Calculated properties

## orthorhombic germanium selenide, two-dimensional structure, 3 monolayers
DFT (LDA) results
CBM depth below vacuum: 3.88 eV
experimental value: GeSe (Pnma): electron affinity = 4.27 eV (ionisation energy less the band gap)

## boron phosphide (BP) (space group P63/mmc), two-dimensional structure, 1L
vdW-DF-cx results
CBM depth below vacuum: 4.22 eV

## Sb2Se2Te (space group R3m), sheet, 3 layers
DFT-HSE06 results
remark: doubtful
CBM depth below vacuum: 5.57 eV

## MgCdZn3S5 (space group R3m), (11-20) surface, 7.8 Å film
DFT-PBEsol results
CBM depth below vacuum: 3.74 eV

## AlBN2(010) surface (space group Pmc21), 5.0 Å thick
DFT-PBEsol results
CBM depth below vacuum: 3.30 eV

## In2Al3AsSb4(11-20) surface (space group R3m), 4.4 Å thick
PBE+D3(BJ) results
CBM depth below vacuum: 3.71 eV

## half-Heusler TiPtGe (space group F-43m), (110) surface, 8.4 Å film
DFT-HSE06 results
remark: doubtful: the step to a band edge, which was taken from another method's bands, may not hold here
CBM depth below vacuum: 4.19 eV

## yttria (Y2O3) (space group R-3c), (0001)-oriented surface, 10.1 Å thick
DFT (LDA) results
CBM depth below vacuum: 1.38 eV
experimental value: Y2O3 (Ia-3): electron affinity = 1.84 eV